First-principles data

Crystal & Symmetry & System & Theory & Remark & Volume [Å³/atom] & expt. \\
\hline
Nb3Si2 & P4/mbm & -1% biaxial strain in the (110) plane & r2SCAN & - & 15.6 & - \\
Y2RuCo3 & R-3m & - & PBEsol & - & 15.2 & - \\
MgGaB4 & Immm & - & r2SCAN & - & 9.3 & - \\
BaCaTi2O6 & Pmm2 & -2.4% biaxial strain in the (100) plane & rigid-ion Morse (force field) & doubtful & 11.8 & - \\
CuSiS2Se & C2/m & biaxial ε∥ = +2.4%, (001) plane & r2SCAN+rVV10 & - & 21.2 & - \\
simple cubic elemental bismuth & Pm-3m & - & WC & - & 33.6 & Bi (R-3m): volume 35.39 Å³/atom (diffraction) \\
Sc6Bi2P & P-62m & - & r2SCAN & - & 22.5 & - \\
PtNi8CuSn2 & P3m1 & - & PET-OMat-S (machine-learned potential) & - & 12.8 & - \\
PdCu2Zn2 & R-3m & - & PET-OMat-S (machine-learned potential) & - & 13.4 & - \\
La2MnAlO6 & P4/mmm & - & r2SCAN & - & 11.4 & - \\
Sc2SeTe2 & R-3m & - & r2SCAN+rVV10 & - & 27.5 & - \\
EuRu2SiP & I4mm & - & r2SCAN & - & 16.9 & - \\
Pb7SnSe8 & Fm-3m & biaxial ε∥ = -1%, (001) plane & GFN1-xTB (tight binding) & - & 24.9 & - \\
W3MoSi2 & Fmm2 & - & BEEF-vdW & - & 14.7 & - \\
Au6InSn2 & C2/m & - & rMS-RPBEl & - & 20.0 & - \\
Ti2IrSi2 & P4/mbm & - & LDA & - & 14.1 & - \\